We ran DFT-PBEsol on orthorhombic Cu2CdSiTe2S2 [Fmm2, No. 42] and found that its polycrystalline longitudinal sound velocity is 4.276 km s⁻¹, its polycrystalline shear wave velocity is 2.119 km s⁻¹ and its Debye temperature from elastic constants is 250.1 K.

When cubic Nb6PdGa [Pm-3, No. 200] is calculated with DFT-PBEsol, the bulk modulus B0 is 189 GPa.

When tetragonal AuCu2SbS4 [I-42m, No. 121] (+1% uniaxial strain along [001]) is calculated with PBEsol+D3, the density of states N(E) averaged over approximately EF ± 0.2 eV is 0.165 states/eV per atom.

When orthorhombic Mn2Fe3 [Fmmm, No. 69] (at 6 GPa) is calculated with MEAM (force field), the volume is 12 Å³/atom.

When orthorhombic Fe2Rh4SnPb [Cmmm, No. 65] is calculated with DFT-HSE06, the ΔHf is -0.5 eV per atom.

When Ba2CdBi2 [Cmc21] is calculated with DFT-PBEsol, the volume is 38 Å³/atom.

When tetragonal ZrMn2As2 [I4/mmm, No. 139] is calculated with DFT-PBEsol, the min. optical phonon freq. at Γ (imag. as negative) is 114.0 cm^-1.

As measured, CdSe (P63mc) has a volume of 28.05 Å³/atom (diffraction). When wurtzite CdSe is calculated with r2SCAN+D4, the volume is 29 Å³/atom.

We ran DFT-PBEsol on orthorhombic NbIrZn [Cmcm, No. 63] (remark: doubtful) and found that its electrical resistivity at 300 K is 43 μΩ-cm.

We ran BLYP on trigonal MgHgZnSe3 [P3m1, No. 156] and found that its volume is 29 Å³/atom.

We ran DFT-r2SCAN on cubic CaSi2 [P4332, No. 212] and found that its ω_max(Γ) of the simulation cell is 454.9 cm^-1.

When orthorhombic VCrPt4 [Pmmm, No. 47] is calculated with DFT-PBEsol, the density of states N(E) averaged over approximately EF ± 0.4 eV is 0.813 states/eV per atom, the spin polarization near EF is 9.70 % and the maximum local spin moment is 0.878 μ_B.

We ran TM on monoclinic CuInSO [C2/m, No. 12] and found that its volume is 17 Å³/atom.

When tetragonal Nb3HfCN3 [P4mm, No. 99] is calculated with DFT-PBEsol, the ΔHf is -1.2 eV per atom.

When tetragonal Cu2HgPbS4 [I-42m, No. 121] (+2% biaxial strain in the (001) plane) is calculated with DFT-PBEsol, the volume is 22 Å³/atom.

We ran DFT-r2SCAN on rhombohedral SrCaBr2 [R-3m, No. 166] (+3% uniaxial strain along [1-100]) and found that its volume is 41 Å³/atom.

When Au3Ag3Sn2 [P-6m2] is calculated with DFT-HSE06, the density of states N(E) averaged over approximately EF ± 0.2 eV is 0.214 states/eV per atom.

We ran GAM on rhombohedral V2S3 [R-3c, No. 167] (at 2 GPa) and found that its volume is 16 Å³/atom.

When zircon-type BiVO4 (+1.6% uniaxial strain along [100], other dimensions held) is calculated with DFT-r2SCAN, the energy relative to the unstrained structure is 2.195 meV/atom and the uniaxial normal stress (compression negative) is 2.937 GPa.

When Ba2MgO2I2 [I4/mmm] is calculated with SevenNet-0 (machine-learned potential), the volume is 28 Å³/atom.

We ran DFT-PBEsol on tetragonal Bi2O2Te [I4/mmm, No. 139] (-0.8% biaxial strain in the (001) plane) (remark: without LO-TO splitting) and found that its highest-frequency Γ mode without LO–TO splitting is 404 cm^-1.

We ran DFT-PBEsol on orthorhombic Mo3Ag [Immm, No. 71] and found that its min. optical phonon freq. at Γ (imag. as negative) is 116.4 cm^-1, its λe-ph is 0.851 and its 300 K electron mean free path is 2.913 nm.

We ran DFT-r2SCAN on trigonal AgInS2 [P3m1, No. 156] (remark: without LO-TO splitting) and found that its highest-frequency Γ mode without LO–TO splitting is 335 cm^-1.

When monoclinic LaAlSeS [Pm, No. 6] is calculated with DFT (LDA) (remark: doubtful: it includes the strain energy of another functional's geometry), the ΔHf is -1.5 eV per atom.